At the DFT-LDA level, AgCdGaTe3 [No. 9] shows a theoretical energy band gap of 0.0 eV. At the HSEsol level, the (11-20) surface of Al4AsSb3 [P3m1] (8.5 Å film) shows a theoretical energy band gap of 1.9 eV. According to HSE, a (11-20)-oriented surface of Sc4Cu2ZnAl [No. 166] (4.6 Å thick layer) has a theoretical energy band gap of 0.0 eV. At the HSE level, rubidium metavanadate (RbVO3) [No. 57] shows a theoretical energy band gap of 4.6 eV. Experimentally, RbVO3 (Pbcm) has a band gap of 3.1 eV (powder, 295 K, diffuse reflectance). At the HISS level, Ge2Si [No. 5] shows a theoretical energy band gap of 1.6 eV. At the HSE12s level, the (110) surface of RhAg8 [I4/mmm] (12.0 Å film) shows a theoretical energy band gap of 0.0 eV. According to HSE12, a (1 0 0)-oriented surface of Nb6WRh [No. 139] (11.4 Å thick layer) has a theoretical energy band gap of 0.0 eV. According to r²SCAN, Y4Ni8AlGaGe6 [No. 121] has a theoretical energy band gap of 0.0 eV. At the GGA-PBEsol level, the (11-20) surface of PdCo2NiGe2 [P3m1] (8.0 Å film) shows a theoretical energy band gap of 0.0 eV. According to PBEsol+DMFT, a 2D slab of CrGe2F6 [No. 2] (2 ML) has a theoretical energy band gap of 3.3 eV. According to r²SCAN, the (100) surface of CoNi3 [Imm2] (4.9 Å film) has a theoretical energy band gap of 0.0 eV. At the HSE level, a (11-20)-oriented surface of CrNbCN [No. 160] (7.6 Å thick layer) shows a theoretical energy band gap of 0.0 eV. According to GGA-PBEsol, the (010) surface of HfNb3CN2 [Imm2] (11.1 Å film) has a theoretical energy band gap of 0.0 eV. At the GW (G0W0@r2SCAN) level, Cd2ZnS3 [No. 9] shows a theoretical energy band gap of 2.5 eV. According to HISS, KMoPO5Cl [No. 129] has a theoretical energy band gap of 3.6 eV. At the HSE06+D3(BJ) level, a 2D slab of Sn5S8Se2 [No. 12] (2 ML) shows a theoretical energy band gap of 1.8 eV. Measurements on bulk SnS1.6Se0.4 (alloy, P-3m1) find a band gap of 1.9 eV (300 K, piezoreflectance). According to HISS, GdPd2SiGe [No. 63] has a theoretical energy band gap of 0.0 eV. According to HSE, a (0 1 0)-oriented surface of Al3B2P4As [No. 8] (5.3 Å thick layer) has a theoretical energy band gap of 0.6 eV. According to HSE, a (1 0 0)-oriented surface of Hf2TiSi2 [No. 127] (10.1 Å thick layer) has a theoretical energy band gap of 0.0 eV. According to HSE, a (0 0 1)-oriented surface of CaIrIn2 [No. 63] (8.0 Å thick layer) has a theoretical energy band gap of 0.0 eV. At the HSE level, the (10-10) surface of SnGe [P63mc] (3.7 Å film, hydrogen-capped) shows a theoretical energy band gap of 1.8 eV. According to DFT-LDA, a (0 0 1)-oriented surface of SrNiGe2 [No. 63] (6.3 Å thick layer) has a theoretical energy band gap of 0.0 eV. At the HSEsol level, a (1 0 1)-oriented surface of Cu2ZnBr4 [No. 121] (14.9 Å thick layer) shows a theoretical energy band gap of 3.0 eV. At the DFT-LDA level, a (0 0 1)-oriented surface of potassium tetrachloroferrate(III) (KFeCl4) [No. 14] (9.7 Å thick layer) shows a theoretical energy band gap of 1.2 eV. According to HISS, La8Al2Ge [No. 12] has a theoretical energy band gap of 0.0 eV. At the GGA-PBEsol level, Ta4CoIr3Ge4 [No. 6] shows a theoretical energy band gap of 0.0 eV. According to r²SCAN, a (0 0 1)-oriented surface of NiCu [No. 12] (12.7 Å thick layer) has a theoretical energy band gap of 0.0 eV. According to PBEsol+DMFT, ZrCoSi [No. 11] has a theoretical energy band gap of 0.0 eV. At the TM level, TaMo5W3 [Imm2] shows a theoretical energy band gap of 0.0 eV. According to HISS, a (1 0 1)-oriented surface of Zr5Ru4Ni [No. 123] (9.5 Å thick layer) has a theoretical energy band gap of 0.0 eV. At the AM05 level, magnesium sulfide (MgS) [No. 8] shows a theoretical energy band gap of 3.6 eV. At the HSE level, a (0 0 1)-oriented surface of high-temperature barium metasilicate (18.7 Å thick layer) shows a theoretical energy band gap of 5.2 eV.